First-principles data

formula & space group & system & functional & remark & result & experiment \\
\hline
monoclinic HfO$_2$ & - & - & HSE06@PBE & - & calculated E$_g$ 5.76 eV & band gap = 5.9 eV \\
S$_5$Se$_3$W$_4$ & Cm, #8 & ordered Cm structure with 25% unlike-atom pairs & PBE+D3(BJ) & - & energy relative to the Cm ordering with 35% unlike pairs -0.905 meV per atom & - \\
K$_5$NaSe$_3$ & P-62m, #189 & - & DFT-PBEsol & - & calculated E$_g$ 1.12 eV & - \\
O$_2$Ti & P6$_2$22, #180 & - & DFT-r2SCAN & doubtful & orientationally averaged effective hole mass (harmonic average) 1.701 m_e & O2Ti (anatase, I41/amd): hole mass = 0.8 m_e (298 K) \\
CoSe$_4$V & Cmmm, #65 & - & SevenNet-0 (machine-learned potential) & without LO-TO splitting & ω$_{max}$(Γ) 303 cm^-1 & - \\
F$_5$InOSb & C2/m, #12 & +6.75% shear, axes [001] and [010] & PW91 & doubtful & orientationally averaged effective hole mass (harmonic average) 2.295 m_e & - \\
HfO$_6$Sr$_2$Zr & Fm-3m, #225 & - & SevenNet-0+D3(BJ) (machine-learned potential) & - & formation energy per atom -3.40 eV per atom & - \\
LaMgO$_4$Y & I4mm, #107 & at 6 GPa & WC & - & V/N 12.2 Å³/atom & - \\
Au$_2$BrI & Amm2, #38 & -2% equibiaxial strain in (010) & PBE+D3(BJ) & - & total DOS at the Fermi energy 0.081 states/eV per atom; mean in-plane stress (negative in compression) -2.948 GPa & - \\
B$_4$CoFe$_3$ & Pm, #6 & - & BLYP & - & average DOS within approximately ±0.2 eV of the Fermi level 0.704 states/eV per atom; spin polarization near the Fermi level -74.00 %; maximum atom-resolved spin moment 1.205 μB & - \\
cubic perovskite BaO$_3$Ti & - & uniaxial [110] strain of +1% & GLLB-SC & - & CBM effective mass 0.76 m_e & unstrained BaO3Ti (phase not stated): electron mass = 10 m_e (smallest effective mass, slightly oxygen-deficient) \\
HfSe$_2$ & - & 2D sheet & DFT-PBEsol & - & electron affinity χ 5.03 eV & - \\
Ga$_4$InP$_2$Sb$_3$ & R3m, #160 & - & revPBE+D3(BJ) & - & formation energy per atom -0.14 eV per atom & - \\
HfSe$_4$Zr & P2$_1$/c, #14 & - & PET-OMAD-S (machine-learned potential) & - & V/N 24.5 Å³/atom & - \\
YScGaN3 & P3m1 & -0.75% biaxial strain in the (0001) plane & DFT-PBE & - & out-of-plane strain ε$_⊥$ for the (0001) orientation 0.365 % & - \\
O$_4$SnZr & P-3m1, #164 & -0.75% equibiaxial strain in (0001) & DFT (LDA) & - & energy difference ΔE with respect to the unstrained lattice 2.013 meV per atom; mean in-plane stress (negative in compression) -3.321 GPa & - \\
Al4ZrC4 & P-3m1 & -3% uniaxial strain along [1-100] & DFT-PBE & - & average DOS within approximately ±0.4 eV of the Fermi level 0.117 states/eV per atom; energy difference ΔE with respect to the unstrained lattice 10.46 meV per atom; σ$_{uniaxial}$ (tensile > 0) -9.301 GPa & - \\
Cr$_3$HfN$_5$Zr & Imm2, #44 & lattice parameters set to HfZrTi$_3$N$_5$ values & DFT-PBE & - & average nearest-neighbor distance 2.151 Å; ⟨d⟩ from the Cr site to its 6 NNs 2.173 Å & - \\
CaCl$_4$Zn & - & 2D sheet & DFT-PBE & - & lattice parameter a 3.849 Å; cell length b 6.683 Å; average nearest-neighbor distance 2.546 Å; thickness excluding van der Waals radii 2.838 Å; shortest center-to-vertex distance in the Cl coordination polyhedron 2.477 Å; longest center-to-vertex distance in the Cl coordination polyhedron 2.745 Å & - \\
HfZrO4 & I41/a & +1% uniaxial strain along [001] & DFT-PBE & - & V/N 11.5 Å³/atom & - \\
Cu$_2$InO$_4$Sc & P-3m1, #164 & - & DFT-PBE & - & elastic stiffness constant C$_{33}$ 331.0 GPa; elastic stiffness constant C$_{44}$ 19.25 GPa; ν (Hill average) 0.356; longitudinal wave speed c$_L$ in a polycrystal 5.853 km/s; isotropic aggregate V$_S$ 2.771 km/s; Debye temperature derived from elastic moduli 388.1 K & - \\
wurtzite AlN & P63mc & - & DFT-PBEsol & - & lattice parameter a 3.113 Å; unit-cell parameter c 4.982 Å; density ρ 3.256 g/cm3; average nearest-neighbor distance 1.891 Å; minimum pair distance r$_{min}$ around Al sites 1.891 Å & a = 3.11, c = 4.965 Å (cph), density = 3.3 g/cm³ (ceramic, AlN > 97%) \\
MnCo2 & P-3m1 & - & PET-OMAD-S (machine-learned potential) & - & lowest ω$_{opt}$(Γ) (< 0 if imaginary) 135.2 cm^-1 & - \\
Hf4TiCN4 & R3m & +1.5% uniaxial strain along [11-20] & DFT-PBE & - & V/N 11.5 Å³/atom & - \\
Ga$_2$SeTe$_2$ & - & 2D sheet & DFT-PBEsol & - & average nearest-neighbor distance 2.663 Å; thickness excluding van der Waals radii 6.580 Å; lattice parameter a 3.840 Å; ⟨d⟩ from the Ga site to its 6 NNs 2.772 Å & - \\
O$_4$TiV & P-42$_1$m, #113 & uniaxial [110] strain of -1.5% & SevenNet-l3i5 (machine-learned potential) & - & V/N 10.4 Å³/atom & - \\
L10 FeNi & - & - & DFT (LDA) & doubtful: it includes the strain energy of another functional's geometry & formation energy per atom -0.03 eV per atom & - \\
C$_6$HfTa$_5$ & P-3m1, #164 & - & DFT-PBE & - & V/N 11.4 Å³/atom & - \\
Ga$_2$SeTe$_3$Tl$_2$ & Fmm2, #42 & - & SCAN & - & calculated E$_g$ 0.49 eV & - \\
Co$_4$GeSi$_3$ & R3, #146 & at 6 GPa & DFT-r2SCAN & - & V/N 10.6 Å³/atom & - \\
Ta3C2Si & P63/mmc & - & SevenNet-l3i5 (machine-learned potential) & - & V/N 13.0 Å³/atom & - \\
HfS$_4$Sn & C2/m, #12 & -3.6% strain along [001], no Poisson relaxation & DFT (LDA) & - & average DOS within approximately ±0.2 eV of the Fermi level 0.085 states/eV per atom & - \\